Q: What does GGA-PBE give for tetragonal Ga6GdNa (#123) (-3% biaxial strain in the (110) plane)?
A: The near-Fermi-level density of states (DOS, window half-width ≈ 0.2 eV) is 0.473 states/eV per atom, the spin polarization near EF is -6.88 %, the largest single-site spin moment (m_max) is 6.794 μ_B, the E_strain is 10.74 meV atom⁻¹ and the mean biaxial stress (tension positive) is -2.934 GPa.

Q: What does PET-OMat-S (machine-learned potential) give for trigonal Al2InSb2As (#156) (remark: without LO-TO splitting)?
A: The highest Γ-point phonon frequency is 339 cm-1.

Task: estimate the GW (G0W0@PBE) result for rhombohedral ordered Cs0.5Na0.5Cl (#166).
Answer: theoretical minimum direct energy gap 7.180 eV

Q: What does LDA give for skippenite (Bi2Se2Te) (R-3m)?
A: The atomic volume is 29.0 Å³/atom.
In experiments on it, the volume is 29.43 Å³/atom (diffraction).